How well do first-principles methods describe monoclinic BaBiO3 (C2/m)?

### Highest zone-center phonon (calculated without LO-TO splitting)
| source | value | notes |
|---|---|---|
| expt. | 570 cm⁻¹ | monoclinic distorted perovskite, Raman scattering |
| expt. | 565 cm⁻¹ | breathing-distorted perovskite, Raman scattering |
| SevenNet-l3i5 (machine-learned potential) | 460.6 cm⁻¹ | calculated |
| r2SCAN | 515.3 cm⁻¹ | calculated |
| MACE-MPA-0 (machine-learned potential) | 446.2 cm⁻¹ | calculated |
| HSE06 | 574.4 cm⁻¹ | calculated |
| PBEsol | 480.1 cm⁻¹ | calculated |
| SevenNet-0 (machine-learned potential) | 432.5 cm⁻¹ | calculated |

### Electronic dielectric constant
| source | value | notes |
|---|---|---|
| expt. | 5.7 | - |
| HSE06 | 6.97 | calculated |
| r2SCAN shifted to the HSE06 gap | 7.37 | calculated |
| r2SCAN | 8.43 | calculated |

### Volume
| source | value | notes |
|---|---|---|
| expt. | 16.35 Å³/atom | diffraction |
| expt. | 16.42 Å³/atom | diffraction |
| r2SCAN+rVV10 | 16.39 Å³/atom | calculated |
| optB88-vdW | 17.41 Å³/atom | calculated |
| r2SCAN | 16.57 Å³/atom | calculated |
| PBE+D4 | 17.18 Å³/atom | calculated |
| RPBE | 18.07 Å³/atom | calculated |
| PET-OMat-S (machine-learned potential) | 17.25 Å³/atom | calculated |
| HSE06 | 16.42 Å³/atom | calculated |
| revTPSS | 16.69 Å³/atom | calculated |
| MACE-MPA-0 (machine-learned potential) | 17.19 Å³/atom | calculated |
| PBEsol | 16.38 Å³/atom | calculated |
| LDA | 15.96 Å³/atom | calculated |
| PBE | 17.07 Å³/atom | calculated |
| BLYP | 18.2 Å³/atom | calculated |
| SevenNet-l3i5 (machine-learned potential) | 17.23 Å³/atom | calculated |

### Bulk modulus
| source | value | notes |
|---|---|---|
| expt. | 157 GPa | high-pressure X-ray diffraction |
| r2SCAN+rVV10 | 124 GPa | calculated |
| r2SCAN | 119 GPa | calculated |

### Static dielectric constant
| source | value | notes |
|---|---|---|
| expt. | 30.4 | - |
| r2SCAN | 34.7 | calculated |